Computed values

## tetragonal gallium bismuth phosphide (Ga$_{2}$BiP) in #122
HSE06 with spin-orbit coupling results
computed band-gap energy: 0.26 eV

## monoclinic ordered Ba$_{0.125}$Ca$_{0.875}$Nb$_{2}$O$_{4}$ in #8
r²SCANh results
computed band-gap energy: 2.00 eV

## Ga7SbSi8O28 in P1
DFT-HSE06 results
computed band-gap energy: 4.27 eV

## ScIn3S6 in R3
DD-r²SCANH with spin-orbit coupling results
computed band-gap energy: 2.59 eV

## YAlSe3 in Pm
DFT-HSE06 results
computed band-gap energy: 2.40 eV

## orthorhombic lutetium yttrium oxide (LuYO$_{3}$) in #62
DFT-HSE06 results
computed band-gap energy: 6.17 eV

## tetragonal PtCu$_{2}$ intermetallic in #141
r²SCAN+rVV10 results
computed band-gap energy: 0.00 eV

## orthorhombic potassium copper niobium selenide (K$_{2}$CuNbSe$_{4}$) in #70
DFT-HSE06 results
computed band-gap energy: 2.51 eV

## rhombohedral Ti$_{3}$Pb$_{4}$TeO$_{13}$ in #160
DFT-HSE06 results
computed band-gap energy: 2.40 eV

## trigonal Ti$_{3}$Tc$_{2}$Zn intermetallic in #164
r²SCAN+rVV10 results
computed band-gap energy: 0.00 eV

## rhombohedral strontium calcium lead oxide (Sr$_{24}$Ca$_{7}$PbO$_{32}$) in #160
PBE0 results
computed band-gap energy: 4.95 eV

## CdZn4Se5 in R3m
DFT-HSE06 results
computed band-gap energy: 1.95 eV
expt.: Cd0.2Zn0.8Se (alloy, zincblende, F-43m): band gap 2.37 eV (film, 300 K, spectroscopic ellipsometry)